First-principles data

Formula; Symmetry; Case; Method; Remark; Result; experiment
Hf2Zr3Se10; C2/m; -; PBE; -; ΔEf -1.02 eV atom⁻¹; -
trigonal Ga2AlSb3; P3m1, no. 156; (0001) plane strained biaxially by -0.8%; PET-OMAD-S (machine-learned potential); -; "E(ε) − E(0) 1.239 meV per atom; average in-plane stress (tensile positive) -0.881 GPa"; -
hexagonal Ta3FeS6; P6_322, no. 182; uniaxially strained by -1.5% along [0001]; HSE06; -; calculated electronic band gap 0.00 eV; unstrained Ta3FeS6 (P6322): band gap 0 eV (metallic, no gap)
tetragonal RuCuNi; I4mm, no. 107; -; LDA; -; "density of electronic states g(E) within roughly 0.2 eV on either side of the Fermi level 1.212 states/eV per atom; avg. Fermi velocity vF 2.872 10⁵ m/s"; -
rhombohedral Sc2InAl2N5; R-3m, no. 166; -; PET-MAD-S 1.6 (machine-learned potential); -; volume per atom 10.3 Å³ per atom; -
rhombohedral Bi; R-3m; -; PBE; -; volume per atom 36.7 Å³ per atom; volume 35.38 Å³/atom (diffraction)
La2MnFeO6; R-3; -; PBE; -; magnetic moment 0.70 Bohr magnetons per atom; -
monoclinic Zr3GeO8; C2/m, no. 12; -; PW91; -; calculated electronic band gap 2.15 eV; -
SiC; P-6m2; -; GFN1-xTB (tight binding); -; me* 0.84 mₑ; SiC (α, P63mc): electron mass 0.6 m_e (averaged effective mass)
tetragonal Ce2BiO2; I4/mmm, no. 139; (100) plane strained biaxially by +3%; PBEsol; doubtful; density of electronic states g(E) within roughly 0.2 eV on either side of the Fermi level 2.181 states/eV per atom; -
monoclinic Al3PAsSb; Cm, no. 8; -; PBE; doubtful: it includes the strain energy of another functional's geometry; ΔEf -0.40 eV atom⁻¹; -
hexagonal HfFe6Si6; P6/mmm, no. 191; -; PW91; not the ground state; "density of electronic states g(E) within roughly 0.4 eV on either side of the Fermi level 0.817 states/eV per atom; spin polarisation near the Fermi level -37.65 %; largest atomic spin magnetic moment 1.317 Bohr magnetons"; -